Calculated properties

intermetallic Sc2ZnIn (Fm-3m), lattice parameters set to Sc2ZnAl values | r2SCAN meta-GGA | resistivity at 300 K: 24.9 μΩ cm
BaSrZn2SiGa (P3m1) | r2SCAN meta-GGA | resistivity at 300 K: 65.8 μΩ cm
BaAgAuGa2 (Imm2) | DFT (PBEsol) | resistivity at 300 K: 34.2 μΩ cm
tungsten monophosphide (I41md) | DFT (PBEsol) | resistivity at 300 K: 25.5 μΩ cm [measured: WP (orthorhombic MnP-type (B31), Pnma): resistivity = 40 μΩ cm (single crystal, 295 K, four-probe resistivity)]
Pt5In (P-62m) | DFT (PBEsol) | resistivity at 300 K: 22.2 μΩ cm
TiAl2Si (titanium aluminum silicide) (Cmcm), lattice parameters set to ZrAl2Si values | r2SCAN meta-GGA | resistivity at 300 K: 42.9 μΩ cm
intermetallic RuNi4Al5 (P4/mmm) | r2SCAN meta-GGA | resistivity at 300 K: 9.9 μΩ cm
molybdenum diphosphide (C2/m) | DFT (PBEsol) | resistivity at 300 K: 44.5 μΩ cm [measured: MoP2 (orthorhombic Cmc21): resistivity = 25.78 μΩ cm (single crystal, 300 K, four-probe resistivity)]
TiNiP (titanium nickel phosphide) (P63/mmc) | r2SCAN meta-GGA | resistivity at 300 K: 60.3 μΩ cm
intermetallic Ca2Pd3Au (R-3m) | DFT (PBEsol) | resistivity at 300 K: 13.2 μΩ cm
intermetallic La2PdAl6 (P-3m1) | r2SCAN meta-GGA | resistivity at 300 K: 73.4 μΩ cm
intermetallic HfPt6Ga (P4/mmm) | DFT (PBEsol) | resistivity at 300 K: 27.8 μΩ cm
Ti6PdSb (titanium palladium antimonide) (Pm-3) | DFT (PBEsol) | resistivity at 300 K: 74.4 μΩ cm
Ta2VSi2 (tantalum vanadium silicide) (P4/mbm) | r2SCAN meta-GGA | resistivity at 300 K: 52.1 μΩ cm
tricopper silicide (P4/mmm) | r2SCAN meta-GGA | resistivity at 300 K: 5.6 μΩ cm [measured: Cu3Si (phase not stated): resistivity = 53 μΩ cm (film, 293 K)]
BaRuIrGe2 (I-4m2) | r2SCAN meta-GGA | resistivity at 300 K: 24.4 μΩ cm